Calculated properties

ScNi4Sb2 in P42/mnm
functional: DFT-PBEsol
density: 8.29 g/cm^3
E_compound − E_competing phases: 105 meV/atom
DOS at EF: 0.57 per eV per atom

CaLu2ZrTe6 in C2/m
functional: r2SCAN+rVV10
shear elastic modulus: 22 GPa
tensile modulus: 53 GPa

Ti2Ni3Sb3 in Imm2, (100) surface, slab: large
functional: DFT (r2SCAN)
H adsorption energy (r2SCAN): -0.58 eV
N adsorption energy (r2SCAN): -0.87 eV
difference in adsorption energies (H minus N) at the r²SCAN level: 0.29 eV

RbDySe2 in R-3m
functional: hybrid DFT (HSE06)
remark: 4f levels left out
calculated smallest valence-to-conduction band separation at the same k-point: 3.55 eV
calculated band gap with SOC: 2.54 eV

MgNiInTaO6 in R3
functional: hybrid DFT (HSE06)
calculated smallest valence-to-conduction band separation at the same k-point: 4.86 eV

Zr12CdTlC6Te4 in P-6
functional: DFT (r2SCAN)
lowest optical phonon frequency at Γ: 60 cm^-1
highest Γ-point phonon frequency without LO–TO splitting: 530 cm^-1

Cu5O4Cl in P21/m
functional: r2SCAN+U+rVV10
density: 5.48 g/cm^3
E_compound − E_competing phases: 72 meV/atom
DOS at EF: 0.02 per eV per atom

Y2Ir3Al9 in Cmcm
functional: DFT (r2SCAN)
bulk modulus B: 141 GPa

perovskite YVO3 in Pnma
functional: r2SCAN+U
density: 5.53 g/cm^3
E_compound − E_competing phases: -48 meV/atom

Zr10IrVO24 in P1
functional: r2SCAN+U
mean atomic volume: 11.6 Å^3/atom

Ni2P in Pnma
functional: DFT (r2SCAN)
mean atomic volume: 11.0 Å^3/atom
observed: Ni2P (P-62m): volume = 11.17 Å³/atom (diffraction)

In6S7 in P21/m
functional: DFT (r2SCAN)
shear elastic modulus: 22 GPa
tensile modulus: 57 GPa

CaSe in R-3m
functional: hybrid DFT (HSE06)
calculated Eg: 3.12 eV
observed: CaSe (NaCl structure, Fm-3m): band gap = 3.85 eV (2 K, indirect, X-Gamma)

reedmergnerite (NaSi3BO8)
functional: r2SCAN+rVV10
mean atomic volume: 11.3 Å^3/atom
observed: volume = 11.33 Å³/atom (diffraction)

CsTi4Ta6In4 in P4/mmm
functional: DFT-PBEsol
E_form: -0.02 eV/atom

Dy2NiSn6 in Cmmm, hydrogen interstitial defect
functional: DFT (r2SCAN)
remark: 4f moments left out
Eb of one added H atom: -0.34 eV
change in cell volume induced by one extra hydrogen atom: 2.4 Å3
change in the cell's net magnetic moment due to a single hydrogen interstitial: 0.00 Bohr magnetons